Computed values

According to PBE0@PBE, Cd2CaP2 (P-3m1) (under biaxial strain of +2% in the (0001) plane, other dimensions fixed) has a theoretical band gap of 2.0 eV. Experimentally, unstrained Cd2CaP2 (P-3m1) has a band gap of 1.58 eV (powder, photoluminescence).
According to r2SCAN, ordered CaIn0.8Al0.2 (P4/mmm) has a theoretical band gap of 0.0 eV.
According to rev-vdW-DF2, SnGa2Si3O11 (P1) has a theoretical band gap of 2.3 eV.
At the r2SCAN level, gamma-tungsten oxide (W18O49) (+1.5% (001) biaxial strain) shows a theoretical band gap of 0.0 eV.